With r2SCAN, we obtain for Sc3IrGa2Al3 (space group P-62m) a volume of 17.6 Å³ per atom. With r2SCAN, we obtain for CeMgPdGe2 (space group I-4m2) a volume of 19.8 Å³ per atom. With r2SCAN, we obtain for Co3RhPt4 (space group Pmma) a volume of 13.8 Å³ per atom. Calculations on KNH2SeO3 (space group P21/c) with r2SCAN+rVV10 yield a volume of 13.1 Å³ per atom. Experiment gives it a volume of 13.79 Å³/atom (298 K, diffraction).